Calculated properties

Q: What does DFT (PBEsol) give for NaNO2 [Imm2] (-0.8% uniaxial strain along [010])?
A: The volume is 13.3 Å³ per atom.
Experimentally, unstrained NaNO2 (Imm2) has a volume of 13.83 Å³/atom (diffraction).

Task: estimate the PET-OMat-S (machine-learned potential) result for ordered Na0.5Li0.5NbO3 [#146] (-2.4% biaxial strain in the (0001) plane).
Answer: volume 11.6 Å³ per atom

Task: estimate the MACE-MPA-0 (machine-learned potential) result for W2C [#162].
Answer: volume 12.7 Å³ per atom

Q: What does DFT (PBE) give for WZrGe2 [#123] (at 5 GPa)?
A: The volume is 16.6 Å³ per atom.

Task: estimate the DFT (r2SCAN) result for TaWN2 [#8].
Answer: volume 12.4 Å³ per atom

Q: What does EAM (force field) give for CuAu-type NiPt?
A: The volume is 12.6 Å³ per atom.

Task: estimate the DFT (PBEsol) result for ordered CoGa0.5Al0.5 [#123].
Answer: volume 11.5 Å³ per atom

Q: What does PBE+U give for Tl2Fe2O3 [#14]?
A: The volume is 16.8 Å³ per atom.